KHg [P-1], +1.5% biaxial strain in the (001) plane by GGA-PBEsol => lattice constant a 6.654 Å, unit cell dimension b 6.790 Å, c-axis lattice parameter 6.936 Å, crystal density 5.456 g/cm^3, mean nearest-neighbor separation 3.258 Å, shortest bond length from K to its first coordination sphere 3.496 Å [measured: KHg (P-1): a = 6.59, b = 6.76, c = 7.06 Å (X-ray diffraction, on the paper's own axes); unstrained KHg (KHg type, triclinic, P-1): density = 5.41 g/cm³ (X-ray density, calculated from measured cell)]
Ga2AlN3 [P3m1], -0.5% biaxial strain in the (0001) plane by GGA-PBEsol => lattice constant a 3.143 Å, c-axis lattice parameter 15.41 Å, crystal density 5.254 g/cm^3, mean nearest-neighbor separation 1.916 Å, shortest bond length from Al to its first coordination sphere 1.895 Å, maximum distance from Al to its first-shell neighbors 1.908 Å
SbSeS [C2/m], at 0.5 GPa by PBE+D3(BJ) => lattice constant a 15.79 Å, unit cell dimension b 3.966 Å, c-axis lattice parameter 11.26 Å, crystal density 5.425 g/cm^3, mean nearest-neighbor separation 2.462 Å, shortest bond length from Se to its first coordination sphere 2.388 Å
KBe2BO3F2 [R-3c], +1.2% uniaxial strain along [0001] by GGA-PBEsol => lattice constant a 4.428 Å, c-axis lattice parameter 38.11 Å, crystal density 2.371 g/cm^3, mean nearest-neighbor separation 1.600 Å, shortest bond length from F to its first coordination sphere 1.534 Å, maximum distance from F to its first-shell neighbors 1.534 Å [measured: unstrained KBe2BO3F2 (R-3c layered structure): a = 4.429, c = 37.11 Å (300 K, synchrotron powder XRD); unstrained KBe2BO3F2 (R32): density = 2.4 g/cm³ (single crystal)]
CuZnSe2 [R3m] by r²SCAN => lattice constant a 3.915 Å, c-axis lattice parameter 19.38 Å, crystal density 5.557 g/cm^3, mean nearest-neighbor separation 2.397 Å, shortest bond length from Cu to its first coordination sphere 2.376 Å, maximum distance from Cu to its first-shell neighbors 2.410 Å
SnGe3 [P63mc], +1.5% uniaxial strain along [0001] by r²SCAN => lattice constant a 4.162 Å, c-axis lattice parameter 13.90 Å, crystal density 5.359 g/cm^3, mean nearest-neighbor separation 2.518 Å, shortest bond length from Ge to its first coordination sphere 2.470 Å, maximum distance from Ge to its first-shell neighbors 2.694 Å
Al2CoCu [P4/mmm], +1.6% uniaxial strain along [110] by GGA-PBEsol => lattice constant a 2.869 Å, c-axis lattice parameter 5.891 Å, crystal density 6.042 g/cm^3, mean nearest-neighbor separation 2.473 Å, shortest bond length from Co to its first coordination sphere 2.447 Å, maximum distance from Co to its first-shell neighbors 2.467 Å
Hg5Sn [R32] by GGA-PBE => lattice constant a 5.915 Å, c-axis lattice parameter 15.91 Å, crystal density 11.59 g/cm^3, mean nearest-neighbor separation 3.259 Å
iron(III) chloride, 2D sheet by GGA-PBE => lattice constant a 6.202 Å, mean nearest-neighbor separation 2.398 Å, thickness d from the bottommost to the topmost atom 2.732 Å
Li3Cr2SbO6 [C2/m] by PBE+U => lattice constant a 5.710 Å, unit cell dimension b 8.995 Å, c-axis lattice parameter 5.512 Å, conventional-cell β 116.4 deg
MnNiP [P-62m], +1.6% biaxial strain in the (11-20) plane by GGA-PBEsol => lattice constant a 5.831 Å, c-axis lattice parameter 3.458 Å, crystal density 7.183 g/cm^3, mean nearest-neighbor separation 2.229 Å, shortest bond length from Mn to its first coordination sphere 2.287 Å, maximum distance from Mn to its first-shell neighbors 2.679 Å
chromium disulfide [P-3m1], -0.8% biaxial strain in the (0001) plane by rev-vdW-DF2 => lattice constant a 3.283 Å, c-axis lattice parameter 5.337 Å, crystal density 3.870 g/cm^3, mean nearest-neighbor separation 2.334 Å, shortest bond length from S to its first coordination sphere 2.334 Å, maximum distance from S to its first-shell neighbors 2.334 Å
tetragonal PbTiO3 [P4mm] by GGA-PBEsol => lattice constant a 3.875 Å, c-axis lattice parameter 4.190 Å, crystal density 7.998 g/cm^3, mean nearest-neighbor separation 1.999 Å, shortest bond length from O to its first coordination sphere 1.776 Å, maximum distance from O to its first-shell neighbors 1.968 Å [measured: a = 3.896 Å (perovskite cell, c/a 1.063), density = 7.9 g/cm³ (single crystal)]
Cs2Cr2P2O7 [Imm2] by PBE+U => lattice constant a 5.368 Å, unit cell dimension b 10.61 Å, c-axis lattice parameter 9.384 Å
In2Au2O3S3 [C2], +1% biaxial strain in the (100) plane by GGA-PBEsol => lattice constant a 13.11 Å, unit cell dimension b 4.080 Å, c-axis lattice parameter 8.435 Å, crystal density 7.207 g/cm^3, mean nearest-neighbor separation 2.088 Å, shortest bond length from O to its first coordination sphere 2.073 Å
Mg3Cd3P4 [P-42m] by GGA-PBEsol => lattice constant a 6.074 Å, c-axis lattice parameter 6.002 Å, crystal density 4.005 g/cm^3, mean nearest-neighbor separation 2.602 Å